How well do first-principles methods describe Rb2MoS4 (Pnma)?

Volume. Calculations give 30.77 Å³/atom with r²SCANh, 29.52 Å³/atom with r²SCAN+rVV10 and 30.82 Å³/atom with r²SCAN. Measurements give 30.18 Å³/atom (293 K, diffraction).